Calculated properties

DFT-PBEsol gives Tl₃GeF₇ (P4/mbm, No. 127) ((001) biaxial strain, ε = +1.6%) a volume of 17.2 Å³ per atom.

PET-OMat-S+D3(BJ) (machine-learned potential) gives MgGeSb2 (Pna21) (+0.5% biaxial strain in the (001) plane) a volume of 31.4 Å³ per atom.

SevenNet-0 (machine-learned potential) predicts that L12 Fe3Pt (Pm-3m) has a volume of 13.1 Å³ per atom. Experimentally, it has a volume of 12.97 Å³/atom (diffraction).

revPBE+D3 predicts that SnGeO4 (I41md) has a volume of 11.4 Å³ per atom.